Computed values

PBE+D3(BJ) run on hcp Zn finished: mean atomic volume = 14.3 Å³/atom [lab value: volume 15.21 Å³/atom (diffraction)]
PBEsol run on InAlNSb in #156 finished: unit cell dimension a = 3.874 Å, c = 6.554 Å
MACE-MPA-0 (machine-learned potential) run on CaZn₂AsSb in #156, (112̄0)-oriented surface, 8.5 Å thick layer finished: surface formation energy = 0.53 J m-2
PET-OMat-S+D3(BJ) (machine-learned potential) run on Ag₂AlGaSe₂Te₂ in #5 finished: ΔE_mix vs. I212121 AgAlSeTe and I212121 AgGaSeTe = 0.292 meV atom⁻¹